First-principles data

Within DFT (r2SCAN), CuYIn (P63/mmc) (remark: without LO-TO splitting) is found to have a highest-frequency Γ mode without LO–TO splitting of 191 1/cm.
As measured, unstrained YTaO4 (P2/c) has a band gap of 5.1 eV (powder, absorption edge and luminescence excitation). M'-YTaO4 (P2/c) (+1.5% shear strain between [010] and [100]) was studied in sX-LDA, where its theoretical E_gap equals 5.36 eV.
In experiments on unstrained TiIr3 (Pm-3m), the volume is 14.36 Å³/atom (diffraction). Cu3Au-type TiIr3 (-2% biaxial strain parallel to (111)) was studied in hybrid DFT (HSE06), where its atomic volume equals 13.7 A^3/atom.
Within DFT (PBEsol), PbHg2ZnSe4 (Pm) is found to have an atomic volume of 27.8 A^3/atom.